At the rev-vdW-DF2 level, indium bismuth selenide (In2Bi2Se5) (P-3m1) shows a formation energy of -0.41 eV/atom.
According to RPA@r2SCAN, CsBiTe2 (R3m) (remark: doubtful: it includes the strain energy of another functional's geometry) has a formation energy of -0.70 eV/atom.
According to DFT (LDA), carbon ditelluride (Pnma) (remark: doubtful: it includes the strain energy of another functional's geometry) has a formation energy of 1.36 eV/atom.
In the lab, Cu2NiSn (alloy, Fm-3m) shows a formation enthalpy of -56.39 kJ/mol (298 K, tin solution drop calorimetry). At the vdW-DF-C09 level, Cu2NiSn (P4/nmm) (remark: doubtful: it relaxed to a cell whose proportions differ from the given one's by over 8%) shows a formation energy of -0.01 eV/atom.
At the rev-vdW-DF2 level, Ga3TeSe2 (C2/m) shows a formation energy of -0.47 eV/atom.
According to MACE-MPA-0+D3(BJ) (machine-learned potential), Ga6As5Sb (P3m1) has a formation energy of -0.27 eV/atom.
According to PET-OMat-S (machine-learned potential), gold cadmium arsenide (Au6CdAs) (Pmm2) has a formation energy of 0.00 eV/atom.
According to SCAN, InGa5P3As3 (Pmm2) (remark: doubtful: it includes the strain energy of another functional's geometry) has a formation energy of -0.40 eV/atom.
At the DFT (r2SCAN) level, WNbPt2 (Cmmm) shows a formation energy of -0.44 eV/atom.
At the PET-OMat-S (machine-learned potential) level, Mg2Zn4Se4TeS (Cm) shows a formation energy of -0.84 eV/atom.
According to MS1, hafnium tin platinum selenide (HfSnPtSe6) (P3m1) (remark: doubtful: it includes the strain energy of another functional's geometry) has a formation energy of -0.69 eV/atom.
At the hybrid DFT (HSE06) level, the V-Ta-Mo compound V2Ta2Mo3 (C2/m) (remark: doubtful: it includes the strain energy of another functional's geometry) shows a formation energy of -0.13 eV/atom.
According to MS-B86bl, Ni5Al (P4/mmm) has a formation energy of -0.18 eV/atom.
At the DFT (PBEsol) level, As2S2Se (Pnnm) shows a formation energy of -0.06 eV/atom.
At the DFT (r2SCAN) level, the Fe-Pt-Mn-Ni compound Fe2PtMnNi4 (P4/mmm) shows a formation energy of -0.16 eV/atom.
According to DFT (PBEsol), Al2BP2As (I-4m2) has a formation energy of -0.22 eV/atom.
According to DFT (r2SCAN), rhodium palladium silicide (Rh4PdSi2) (R-3m) has a formation energy of -0.51 eV/atom.
At the hybrid DFT (HSE06) level, cadmium zinc telluride (CdZn7Te8) (P3m1) shows a formation energy of -0.60 eV/atom.
At the DFT (LDA) level, Pd6SiC2 (P-6) (remark: doubtful: it includes the strain energy of another functional's geometry) shows a formation energy of 0.24 eV/atom.
According to BEEF-vdW, the Nb-Co-Al compound Nb2Co4Al3 (P-3m1) (remark: doubtful: it includes the strain energy of another functional's geometry) has a formation energy of -0.33 eV/atom.
According to rev-vdW-DF2, Pb2SeTe (Pmn2_1) has a formation energy of -0.47 eV/atom.
According to DFT (PBEsol), Y8AsPS4 (Amm2) has a formation energy of -1.67 eV/atom.
According to DFT (PBEsol), the Co-Al-Cu compound Co2Al2Cu (R3m) has a formation energy of -0.12 eV/atom.
According to PET-OMAD-S (machine-learned potential), AuSbTe (C2/m) has a formation energy of -0.03 eV/atom.